Simulation summary

crystal, method, "finite-temperature volume V at 300 K (DFT-PBEsol, vibrations included) [Å^3/atom]", experimental value
cubic perovskite KMgF3, "PBEsol, at 300 K with vibrations", 13.03, volume 12.70 Å³/atom (diffraction)